DFT results

MgS (P63mc)
functional: PBEsol
remark: without LO-TO splitting
highest phonon wavenumber at q = 0 (without LO–TO splitting): 394 cm-1
experiment: MgS (Fm-3m): highest zone-centre phonon = 240 cm⁻¹ (infrared spectroscopy)

ZrSi5N8 (I-4), uniaxial [100] strain of -1.6%
functional: GFN1-xTB (tight binding)
energy difference ΔE with respect to the unstrained lattice: 0.876 meV per atom
stress along the uniaxial loading direction (positive for tension): -1.569 GPa

PtNi2 (P2/m), (001) biaxial strain, ε = +1.5%
functional: PBEsol
net magnetization: 0.5 μ_B/atom

HfZrTaN3 (P-3m1)
functional: PET-OMat-S (machine-learned potential)
lowest optical-branch frequency at the BZ center (negative for an imaginary mode): 68.49 cm-1

Sc5GaN6 (C2/m), in the Sc5InN6 lattice
functional: PBEsol
mean NN distance: 2.239 Å
average Ga-site bond length (6 nearest neighbors): 2.235 Å

NaLiMn3O6 (C2)
functional: PBE+U
largest single-site spin moment (m_max): 3.776 Bohr magnetons

ordered PtS0.5Se1.5 (Cm), (100) biaxial strain, ε = -0.8%
functional: PBE+D3(BJ)
longest S–X distance (X = first-shell neighbor): 2.427 Å
perpendicular strain ε⊥ along the (100) normal: 1.194 %

PbGeO2 (P4/nmm)
functional: rVV10
volume per atom: 18 A^3/atom